## LaYSn₂Sb₂O₁₂ (space group P31m), +2.25% (0001) biaxial strain
TPSS results
remark: doubtful
hole effective mass (harmonic mean over directions): 3.804 m₀

## monoclinic Y2O3 (space group C2/m)
HSE06 results
calculated band gap: 5.62 eV
measured: Y2O3 (bixbyite, Ia-3): band gap 5.5 eV

## Rb₅AuO₂Se (space group P4/mmm)
SCAN results
CBM effective mass: 0.93 m₀

## V-Mn compound V₄Mn (space group I4/m)
MACE-MPA-0 (machine-learned potential) results
average volume per atom: 12.7 Å³ per atom

## V-Ru-Co-In compound VRuCoIn (space group P4mm)
mBEEF results
formation enthalpy: -0.25 eV per atom

## Ca2ScSbO6 (space group Fm-3m)
QSGW results
calculated minimum vertical band gap: 6.961 eV

## A15 V₃Ge
PET-OMat-S (machine-learned potential) results
average volume per atom: 13.5 Å³ per atom
measured: volume 13.48 Å³/atom (diffraction)

## Sc-Ga compound Sc₅Ga₄ (space group C2/m)
GGA-PBEsol results
average volume per atom: 19.0 Å³ per atom

## Ru2CoNiAl4 (space group P4mm)
GGA-PBEsol results
remark: without LO-TO splitting
highest optical phonon frequency at Γ: 394 cm-1

## C₁₀H₁₄FeN₄O₁₂ (space group P-1), external pressure of 2 GPa
HSE06 results
highest spin magnetic moment among all atomic sites: 3.602 μB

## Mn₅Ge (manganese germanide) (space group P-62m)
MACE-MPA-0 (machine-learned potential) results
remark: without LO-TO splitting
highest optical phonon frequency at Γ: 219 cm-1

## Co-Fe compound CoFe₃ (space group R-3m)
MACE-MPA-0 (machine-learned potential) results
average volume per atom: 11.8 Å³ per atom

## BiGaWO₆ (bismuth gallium tungsten oxide) (space group P312)
MS2 results
hole effective mass (harmonic mean over directions): 0.526 m₀

## Ta-Co-Pd compound TaCoPd₆ (space group P-6m2), at the lattice parameters of TaNbPd₆
r²SCAN results
magnetic moment per atom: 0.32 μB/atom

## ordered Zr₀.₅Ti₀.₅TaN₂ (space group Pmm2), +2% (001) biaxial strain
r²SCAN results
d_max from Ti to its first coordination shell: 2.242 Å
relative change in the (001) interplanar spacing: -1.115 %

## Rb₃CoH₆ (rubidium cobalt hydride) (space group Fm-3m), -1.2% (111) biaxial strain
TASK results
calculated minimum vertical band gap: 2.981 eV

## Sn₂MoSe₂Te₄ (space group P3m1)
r²SCAN+rVV10 results
average volume per atom: 26.9 Å³ per atom

## Hf₂AuAs₄ (hafnium gold arsenide) (space group P-4m2)
MVS results
calculated band gap: 0.00 eV

## Rh5Al3 (space group Cmmm)
r²SCAN+SOC results
average volume per atom: 13.5 Å³ per atom

## Rh-Pd-Pt compound Rh₂₁PdPt₂ (space group Immm)
r²SCAN results
average volume per atom: 13.9 Å³ per atom

## In₂Ga₃Al₂Sb₇ (indium gallium aluminum antimonide) (space group R3m)
PET-OMat-S (machine-learned potential) results
elastic tensor component C44: 20.88 GPa
polycrystalline Poisson's ratio ν (Hill average): 0.264
hardness (Vickers, empirical estimate): 3.483 GPa
v_L (polycrystal): 3.793 km/s
aggregate shear-wave velocity V_S: 2.149 km/s
θ_D^el: 224.2 K

## YGeSi (space group Cmcm)
r²SCAN results
average DOS within approximately ±0.2 eV of the Fermi level: 0.415 states/eV per atom
modulus of rigidity (Hill average): 53.54 GPa
isotropic Young's modulus in the Voigt–Reuss–Hill (VRH) scheme: 132.0 GPa
polycrystalline Poisson's ratio ν (Hill average): 0.233
v_L (polycrystal): 5.534 km/s
aggregate shear-wave velocity V_S: 3.265 km/s

## Cu-Fe-Pd compound Cu₂Fe₅Pd (space group Imm2)
HSE06 results
calculated band gap: 0.00 eV

## ZnPbSi₄N₂ (space group P-6m2)
HSE06 results
remark: doubtful: it includes the strain energy of another functional's geometry
formation enthalpy: 0.27 eV per atom

## Pb₂GeBr₆ (space group R-3m)
rev-vdW-DF2 results
CBM effective mass: 0.51 m₀

## VSn₃S₇Se (space group P3m1)
MVS results
average DOS within approximately ±0.4 eV of the Fermi level: 0.283 states/eV per atom
near-E_F spin polarization: 81.68 %
highest spin magnetic moment among all atomic sites: 1.410 μB

## Sc-Fe-Al compound Sc₄FeAl₃ (space group P4/mmm), +0.8% (001) biaxial strain
LDA results
calculated band gap: 0.00 eV

## C₁₆H₁₁IO (space group P1)
HSE06+D3 results
calculated minimum vertical band gap: 3.027 eV
hole effective mass (harmonic mean over directions): 2.805 m₀

## PbO (lead oxide) (space group F-43m)
SevenNet-0 (machine-learned potential) results
remark: doubtful: it includes the strain energy of another functional's geometry
formation enthalpy: -0.94 eV per atom
measured: PbO (litharge, P4/nmm): formation enthalpy -219 kJ/mol (298 K)

## Zr₂SiC (space group P6₃/mmc)
r²SCAN results
elastic tensor component C33: 285.3 GPa
elastic tensor component C44: 117.8 GPa
polycrystalline Poisson's ratio ν (Hill average): 0.238
v_L (polycrystal): 7.162 km/s
aggregate shear-wave velocity V_S: 4.202 km/s
θ_D^el: 547.9 K

## SnPbMg₂Se₂Te₂ (space group P3m1), (0001)-plane biaxial strain: -3%, cell clamped out of plane
WC results
hole effective mass (harmonic mean over directions): 0.562 m₀
total energy per atom referenced to zero strain: 15.22 meV/atom
average in-plane normal stress (+ tensile, − compressive): -2.764 GPa

## ordered In₀.₂₅Ga₀.₇₅As₀.₇₅Sb₀.₂₅ (space group P3m1)
GGA-PBEsol results
elastic tensor component C44: 26.61 GPa
polycrystalline Poisson's ratio ν (Hill average): 0.275
hardness (Vickers, empirical estimate): 4.743 GPa
v_L (polycrystal): 4.308 km/s
aggregate shear-wave velocity V_S: 2.402 km/s
θ_D^el: 270.3 K